First-principles data

DFT (PBEsol) gives ordered PbZr<sub>0.5</sub>Ti<sub>0.5</sub>O<sub>3</sub> (P4mm, #99) a unit cell dimension a of 5.634 angstrom, a unit-cell parameter c of 4.264 angstrom, a mass per unit volume of 7.968 g/cm³, a ⟨d<sub>NN</sub>⟩ of 2.038 angstrom and a mean interatomic distance between zirconium and its 6 nearest neighbouring atoms of 2.101 angstrom.

PBE+D3 gives Al2MgO4 spinel (Fd-3m) a volume of 9.7 Å^3/atom. Measurements on Al2MgO4 (Fd-3m) find a volume of 9.45 Å³/atom (diffraction).

DFT (PBE) gives the TiReSi (10-10) surface (P-62m, #189) (13.8 Å thick) a surface energy per unit area of 2.75 J/m2.

DFT (PBEsol) gives a (010) film of NiSi2P3 (about 11 Å thick (on the ordered crystal's own axes), with As for the outermost P) a workfunction of 5.22 eV.